First-principles data

Task: estimate the MACE-MPA-0 (machine-learned potential) result for rhombohedral Fe5Co4Ni intermetallic (space group R-3m, #166).
Answer: enthalpy of formation -0.03 eV atom⁻¹

Q: What does MACE-MPA-0 (machine-learned potential) give for cubic Ag4OS (space group P-43m, #215)?
A: The enthalpy of formation is -0.16 eV atom⁻¹.

Task: estimate the GGA-PBE result for rhombohedral Na2Nb2O3Te3 (space group R3m, #160).
Answer: enthalpy of formation -1.19 eV atom⁻¹

Q: What does GGA-PBEsol give for orthorhombic mercury indium telluride (HgIn2Te4) (space group Ama2, #40)?
A: The enthalpy of formation is -0.24 eV atom⁻¹.

Task: estimate the rev-vdW-DF2 result for orthorhombic sodium iron hydride (NaFeH4) (space group Cmmm, #65).
Answer: enthalpy of formation 0.16 eV atom⁻¹

Task: estimate the GGA-PBE result for tetragonal manganese nickel antimonide (Mn4NiSb2) (space group I4/mcm, #140).
Answer: enthalpy of formation 0.07 eV atom⁻¹

Q: What does AM05 give for monoclinic Si3C2Ge (space group Cm, #8) (remark: doubtful: it includes the strain energy of another functional's geometry)?
A: The enthalpy of formation is 0.18 eV atom⁻¹.

Task: estimate the GGA-PBE result for hexagonal FeTaP2Br2 (space group P-6m2, #187) (remark: doubtful: it includes the strain energy of another functional's geometry).
Answer: enthalpy of formation -0.18 eV atom⁻¹

Q: What does SevenNet-0 (machine-learned potential) give for trigonal InB3N2As2 (space group P3m1, #156) (remark: doubtful: it includes the strain energy of another functional's geometry)?
A: The enthalpy of formation is 0.58 eV atom⁻¹.

Q: What does GGA-PBEsol give for hexagonal lutetium chloride (LuCl3) (space group P63/m, #176)?
A: The enthalpy of formation is -2.23 eV atom⁻¹.
Measurements on LuCl3 (C2/m) find a formation enthalpy of -981.1 kJ/mol (298 K, evaluated from experimental literature data).

Task: estimate the DFT-LDA result for LiZrS2 (space group R3m).
Answer: enthalpy of formation -1.85 eV atom⁻¹

Task: estimate the r²SCAN result for In2PSb (space group P-4m2).
Answer: enthalpy of formation -0.26 eV atom⁻¹